Simulation summary

LDA predicts that SnGeO4 (Cmmm, No. 65) (+2% biaxial strain in the (001) plane) has a calculated smallest direct gap of 1.019 eV.

r²SCANh predicts that Pb2HfTiO6 (P4mm, No. 99) (-1.5% biaxial strain in the (100) plane) has a calculated smallest direct gap of 3.895 eV.

PBEsol gives Cs2SnCdI6 (P4/m) (-0.75% biaxial strain in the (100) plane) a calculated smallest direct gap of 1.436 eV.

GW (G₀W₀@PBEsol) predicts that C (Fd-3m, No. 227) has a calculated smallest direct gap of 7.345 eV. Experimentally, it has a smallest direct gap of 7.3 eV (diamond, Γ25'v to Γ15c).

HSE06@PBE predicts that CuPt-ordered Ga2PAs (+3% uniaxial strain along [0001]) has a calculated smallest direct gap of 1.184 eV. Measurements on GaP0.5As0.5 (alloy, F-43m) find a smallest direct gap of 2.04 eV (polycrystal, 1e+17 carriers per cm³, 300 K, electroreflectance).

vdW-DF predicts that WMo3S3Se5 (P3m1, No. 156) (+3% biaxial strain in the (0001) plane) has a calculated smallest direct gap of 0.971 eV.

HSE06@PBE gives rock salt SrO (Fm-3m, No. 225) (at 6 GPa) a calculated smallest direct gap of 5.051 eV. As measured, SrO (NaCl structure, Fm-3m) at ambient pressure has a smallest direct gap of 5.79 eV (2 K, at X).

PBEsol gives cubic SrTiO3 (at 6 GPa) a calculated smallest direct gap of 2.199 eV. When SrTiO3 (cubic perovskite, Pm-3m) at ambient pressure is measured, the smallest direct gap is 3.77 eV (single crystal, 300 K, spectroscopic ellipsometry).